DFT results

Mn2Mo3Pt2Ni3 (P4/mmm), +1% biaxial strain in the (110) plane; PBEsol; out-of-plane strain ε⊥ for the (110) orientation -1.107 %
Sb2InSn (P4/mmm), -1% biaxial strain parallel to (001); optB88-vdW; V/N 30 Å^3/atom
C6H16Ga2Cl4N2 (P-1); rVV10; electron effective mass m* 1.82 m₀
8H-SiC, -1.6% biaxial strain parallel to (11-20); PBEsol; calculated band gap Eg 1.5 eV [measured: unstrained SiC (8H, P63mc): band gap = 2.86 eV (indirect, exciton gap)]
Ba2Pt3CuSn4 (P-4m2), +4.5% uniaxial strain along [001]; HISS+SOC; D(E) averaged from about 0.2 eV below to about 0.2 eV above EF 0.413 states/eV per atom
La5As4Bi (I4/mmm), -3% uniaxial strain along [110]; revTPSS; D(E) averaged from about 0.2 eV below to about 0.2 eV above EF 0.107 states/eV per atom; strain energy 15.13 meV atom⁻¹; stress along the uniaxial loading direction (positive for tension) -5.451 GPa
Cs3TaSe3Te (Cmc2_1); SCAN (remark: doubtful: it includes the strain energy of another functional's geometry); E_form -1.2 eV per atom
LiAlSe2 (I-42d); AM05; V/N 24 Å^3/atom
AgCu3Ga3 (I4mm), on the lattice of AgCu3Al3; AM05 (remark: doubtful); D(E) averaged from about 0.2 eV below to about 0.2 eV above EF 0.277 states/eV per atom
Ca2Ni3PdGe2P2 (C2); r²SCAN; E_form -0.8 eV per atom
F (Pbca); rVV10; electron effective mass m* 3.41 m₀
wurtzite CdSe (P6_3mc), shear strain of +6.75% between the [11-20] and [0001] directions; CHGNet 0.3.0 (machine-learned potential); strain energy 2.648 meV atom⁻¹; shearing stress (τ) 0.334 GPa
TaMo3 (Immm), under uniaxial strain of +1% in the [001] direction; EAM (force field); strain energy 1.388 meV atom⁻¹; stress along the uniaxial loading direction (positive for tension) 2.769 GPa
NaLiZnO2 (P3m1), -3.6% strain along the [0001] axis, no transverse cell relaxation; TASK; electron effective mass m* 0.39 m₀
Sr2NiAg (P6_3/mmc); r²SCAN; D(E) averaged from about 0.2 eV below to about 0.2 eV above EF 0.736 states/eV per atom; isotropic shear modulus μ (Hill approximation) 9.43 GPa; Hill-averaged Young's modulus 25.08 GPa; elastic stiffness constant C11 54.11 GPa; elastic stiffness constant C12 29.20 GPa; elastic stiffness constant C13 10.63 GPa
Y2FeCoGe4 (C2), +0.75% biaxial strain parallel to (001); r²SCAN; longest center-to-vertex distance in the Fe coordination polyhedron 2.378 Å; out-of-plane strain ε⊥ for the (001) orientation -0.924 %
Li2CN2 (I4/mmm), +1% biaxial strain in the (001) plane; LDA; ε(0) 5
MoPd2 (Cmcm); LDA (remark: doubtful: it includes the strain energy of another functional's geometry); E_form -0.1 eV per atom
Fe6O (P-31m); TM; D(E) averaged from about 0.2 eV below to about 0.2 eV above EF 0.772 states/eV per atom; spin polarization near the Fermi level -65.64 %; largest atomic spin magnetic moment 2.713 μB
NaCuSe (Cmme), +2% biaxial strain parallel to (001); AM05; V/N 25 Å^3/atom [measured: unstrained NaCuSe (P4/nmm): volume = 19.11 Å³/atom (diffraction)]
NbW2Pt2Al4 (C222), under an applied pressure of 2 GPa; LDA (remark: doubtful: the average over energy may be far from the value at the Fermi level itself, and can even change the other way); D(E) averaged from about 0.2 eV below to about 0.2 eV above EF 0.711 states/eV per atom
SbSe (Imm2), -3% biaxial strain parallel to (010); HSE06+D3(BJ) (remark: doubtful: the k-mesh, or the interpolation on it, may be too coarse); D(E) averaged from about 0.2 eV below to about 0.2 eV above EF 0.041 states/eV per atom
zinc-blende MnTe, biaxially strained by +1.5% in the (111) plane, cell otherwise fixed; PBEsol; magnetization M 2.5 μB/atom
Nb4MoIr3 (I4/mmm); PBEsol; D(E) averaged from about 0.2 eV below to about 0.2 eV above EF 1.035 states/eV per atom